Simulation summary

Within r²SCAN, Sc₃Pd₂Al₂Ga₂ (Pm) is found to have a heat of formation of -0.8 eV/atom.
La₂ZnCrO₆ (R3̄) was studied in r²SCAN+rVV10 (remark: doubtful: it includes the strain energy of another functional's geometry), where its heat of formation equals -3.0 eV/atom.
Li₂RaGeTeSe₃ (Cm) was studied in MS0 (remark: doubtful: it includes the strain energy of another functional's geometry), where its heat of formation equals -1.2 eV/atom.
GaSnTe (R-3m) was studied in rVV10, where its heat of formation equals -0.2 eV/atom.
Within r²SCAN+D3(BJ)-ATM, Ba₃Pd₂Ag₇ (R3̄m) is found to have a heat of formation of -0.2 eV/atom.
Within rVV10, CuO₂F₂ (C2/m) (remark: doubtful) is found to have a heat of formation of -1.0 eV/atom.
Sr₄PSbCl₂ (P2/m) was studied in GGA-PBEsol, where its heat of formation equals -1.6 eV/atom.
PtAu3Pd2Cu6 (I4mm) was studied in GGA-PBEsol, where its heat of formation equals -0.1 eV/atom.
Ta₂Nb₂Ir₅ (Immm) was studied in r²SCAN+SOC (remark: doubtful: it includes the strain energy of another functional's geometry), where its heat of formation equals -0.6 eV/atom.
Ga₄AlBN₄BiSb (Cm) was studied in GGA-PBEsol, where its heat of formation equals 0.0 eV/atom.
Within GGA-PBEsol, Sn₃Ge₄C (R3m) is found to have a heat of formation of 0.4 eV/atom.
Within SevenNet-0 (machine-learned potential), AuCoS₂ (R3̄m) is found to have a heat of formation of -0.3 eV/atom.
NiAu₆Cu₅ (Immm) was studied in r²SCAN, where its heat of formation equals 0.0 eV/atom.
A sheet of HgPtCl6 (C2/m) (1 layer) was studied in PET-OMat-S+D3(BJ) (machine-learned potential), where its heat of formation equals -0.7 eV/atom.
scandium monoantimonide (P6₃/mmc) was studied in r²SCAN+SOC (remark: doubtful: it includes the strain energy of another functional's geometry), where its heat of formation equals -1.1 eV/atom. As measured, ScSb (Fm-3m) has a formation enthalpy of -224 kJ/mol (298 K, direct synthesis calorimetry).
Within rVV10, a 2D slab of PbCdBr₂I₂ (C2/m) (layer number N = 1) is found to have a heat of formation of -1.0 eV/atom.
Within rMS-RPBEl, ScPtPdZn (I-4m2) (remark: doubtful: it includes the strain energy of another functional's geometry) is found to have a heat of formation of -0.9 eV/atom.
PtPd₈Sn₂ (Immm) was studied in MACE-MPA-0 (machine-learned potential), where its heat of formation equals -0.3 eV/atom.
Within OFR2, NiCuIn4 (P4/mmm) (remark: doubtful: it includes the strain energy of another functional's geometry) is found to have a heat of formation of -0.1 eV/atom.
dicalcium stannate (Pbam) was studied in GGA-PBEsol, where its heat of formation equals -2.6 eV/atom.
Within r²SCAN+SOC, Cu2HfSe3 (C2/m) (remark: doubtful: it includes the strain energy of another functional's geometry) is found to have a heat of formation of -0.9 eV/atom.
MgRhPdZn (F4̄3m) was studied in vdW-DF-C09 (remark: doubtful: it includes the strain energy of another functional's geometry), where its heat of formation equals -0.5 eV/atom.
Within HSE, ScIrGa (P6̄2m) (remark: doubtful: it includes the strain energy of another functional's geometry) is found to have a heat of formation of -1.0 eV/atom.
CsRbY2Se4 (P-6m2) was studied in SevenNet-0 (machine-learned potential), where its heat of formation equals -1.8 eV/atom.